DFT results

Within HSE, Tl2Se (P31m) is found to have a calculated bandgap energy of 1.22 eV.
Ca3N4U (No. 139) was studied in HSE, where its calculated bandgap energy equals 2.59 eV.
Within HSE, RbRu2O5F (I41md) is found to have a calculated bandgap energy of 1.48 eV.
CsPb2ScO6 (P-31m) was studied in r²SCAN+rVV10, where its calculated bandgap energy equals 2.06 eV.
CoOs3Al5 (Cmcm) was studied in r²SCAN, where its calculated bandgap energy equals 0.00 eV.
Within r²SCAN, BaHgO2 (No. 194) is found to have a calculated bandgap energy of 2.79 eV.
Within HSE, Br4Cl2Li2Zr (No. 12) is found to have a calculated bandgap energy of 3.96 eV.
BaAlF5 (P212121) was studied in an optimally tuned hybrid with spin-orbit coupling, where its calculated bandgap energy equals 13.35 eV.
calcium titanium oxide (No. 148) was studied in HSE, where its calculated bandgap energy equals 5.43 eV. When CaTiO3 (perovskite, Pnma) is measured, the band gap is 3.49 eV (commercial sample).
PbBi2S4 (R-3m) was studied in HSE06 with spin-orbit coupling, where its calculated bandgap energy equals 0.72 eV.
Within vdW-DF3-opt2, defect chalcopyrite cadmium thiogallate (No. 82) is found to have a calculated bandgap energy of 2.06 eV. Measurements on CdGa2S4 (I-4) find a band gap of 3.44 eV.
Within r²SCAN+U, F6Fe2Li (No. 24) is found to have a calculated bandgap energy of 1.02 eV.
AlGaPr (No. 187) was studied in r²SCAN (remark: 4f levels left out), where its calculated bandgap energy equals 0.00 eV.
F13K5Th2 (No. 36) was studied in r²SCAN, where its calculated bandgap energy equals 6.44 eV.
Within HSE, F6Fe2LiNa (No. 7) is found to have a calculated bandgap energy of 3.67 eV.
barium zincate (No. 122) (spin-restricted) was studied in r²SCAN+U, where its calculated bandgap energy equals 2.92 eV.